First-principles data

Calculations on tetragonal Cl (I4/m, no. 87) with PBEsol+D3(BJ) yield a cell volume per atom of 26.2 Å^3/atom. In the lab, Cl (Cmce) shows a volume of 27.89 Å³/atom (55 K, diffraction).

With SevenNet-0 (machine-learned potential), we obtain for rhombohedral LiAuBr2 (R-3m, no. 166) a cell volume per atom of 28.8 Å^3/atom.

Calculations on orthorhombic Mo2Co3Al (Cmmm, no. 65) (2 GPa) with vdW-DF2 yield a cell volume per atom of 13.2 Å^3/atom.

With MACE-MPA-0 (machine-learned potential), we obtain for tetragonal CaAg6Ge2 (P4/mmm, no. 123) a cell volume per atom of 19.7 Å^3/atom.

With GAM, we obtain for NbW4Mo5 (P4/mmm) a cell volume per atom of 16.0 Å^3/atom.

With PET-OMAD-S (machine-learned potential), we obtain for K4NaLiB2P4 (Cm) a cell volume per atom of 25.2 Å^3/atom.

Calculations on K2TlPO4 (Imm2) (-1.5% biaxial strain in the (001) plane) with PBEsol yield a cell volume per atom of 16.8 Å^3/atom.

Calculations on orthorhombic Ag2FeSnS4 (Fmm2, no. 42) (biaxially strained by +2% in the (001) plane) with SevenNet-0 (machine-learned potential) yield a cell volume per atom of 23.5 Å^3/atom. Measurements on unstrained Ag2FeSnS4 (I-42m) find a volume of 22.57 Å³/atom (diffraction).

Calculations on rhombohedral LuGaB2O6 (R-3, no. 148) (biaxially strained by +1.5% in the (0001) plane) with SevenNet-0 (machine-learned potential) yield a cell volume per atom of 10.2 Å^3/atom.

Calculations on trigonal Mn2Rh3Ge (P-3m1, no. 164) (3 GPa) with SevenNet-0 (machine-learned potential) yield a cell volume per atom of 13.8 Å^3/atom.

With r2SCAN, we obtain for orthorhombic Au6Sn2Bi3Sb (Amm2, no. 38) (ε_[001] = -1.6%, uniaxial) a cell volume per atom of 24.2 Å^3/atom.

With PET-OMAD-S (machine-learned potential), we obtain for orthorhombic W3CAs (Cmcm, no. 63) a cell volume per atom of 13.5 Å^3/atom.

Calculations on Fe2PtPdNi4 (P4/mmm) with LDA yield a cell volume per atom of 11.5 Å^3/atom.

Calculations on monoclinic C18H10F2N2 (P2_1/c, no. 14) with rVV10 yield a cell volume per atom of 9.5 Å^3/atom.

Calculations on orthorhombic Cr2TaMoC4 (Pmm2, no. 25) (ε_[010] = -1.5%, uniaxial) with MACE-MPA-0 (machine-learned potential) yield a cell volume per atom of 9.6 Å^3/atom.

Calculations on tetragonal Sr2Sc2O5 (P4/mmm, no. 123) (ε_[100] = -2%, uniaxial) with PBEsol yield a cell volume per atom of 14.2 Å^3/atom.

Calculations on trigonal TaPt4S7Se3 (P3m1, no. 156) with r²SCAN+D3(BJ) yield a cell volume per atom of 19.8 Å^3/atom.

Calculations on trigonal K2PtF6 (P-3m1, no. 164) with SCAN yield a cell volume per atom of 14.3 Å^3/atom. Experimentally, K2PtF6 (P-3m1) has a volume of 14.81 Å³/atom (diffraction).

With r2SCAN, we obtain for Ba4Hg2AsP3 (P1) (P1 order with 38% unlike pairs) a cell volume per atom of 31.5 Å^3/atom.

Calculations on orthorhombic Ti2CoAl3 (Cmmm, no. 65) with SOGGA11 yield a cell volume per atom of 15.4 Å^3/atom.

Calculations on cubic MoSi (P2_13, no. 198) with MACE-MPA-0 (machine-learned potential) yield a cell volume per atom of 14.6 Å^3/atom.

With PET-OMAD-S+D3(BJ) (machine-learned potential), we obtain for tetragonal CuCd2InSe4 (I-42m, no. 121) a cell volume per atom of 25.2 Å^3/atom.

With PET-OMat-S (machine-learned potential), we obtain for tetragonal W4Ru5Al (P4/mmm, no. 123) a cell volume per atom of 14.7 Å^3/atom.

With PBEsol, we obtain for orthorhombic Ti5Co6Cu (Immm, no. 71) (ε_[001] = -3%, uniaxial) a cell volume per atom of 12.1 Å^3/atom.

Calculations on trigonal Sr2YO3 (P-3m1, no. 164) (P3m1-ordered, unlike-pair fraction 33%) with r2SCAN yield a cell volume per atom of 15.8 Å^3/atom.

Calculations on orthorhombic Zr5In (Cmmm, no. 65) with r2SCAN yield a cell volume per atom of 22.8 Å^3/atom.

With GFN1-xTB (tight binding), we obtain for monoclinic TaNb10 (C2/m, no. 12) a cell volume per atom of 18.8 Å^3/atom.

Calculations on orthorhombic CuZn (Pmmn, no. 59) with PBEsol yield a cell volume per atom of 12.4 Å^3/atom. In experiments on CuZn (Pm-3m), the volume is 12.77 Å³/atom (diffraction).

Calculations on rhombohedral CuAl (R-3m, no. 166) with EAM (force field) yield a cell volume per atom of 13.0 Å^3/atom. In the lab, CuAl (C2/m) shows a volume of 14.03 Å³/atom (diffraction).

With PBEsol, we obtain for tetragonal CdHf2Mo (P4/mmm, no. 123) a cell volume per atom of 19.2 Å^3/atom.

With r2SCAN, we obtain for orthorhombic HfAl2Ta6C6 (Immm, no. 71) a cell volume per atom of 12.8 Å^3/atom.

With AM05, we obtain for tetragonal ordered Si0.5Ge0.5 (I-4m2, no. 119) a cell volume per atom of 16.6 Å^3/atom.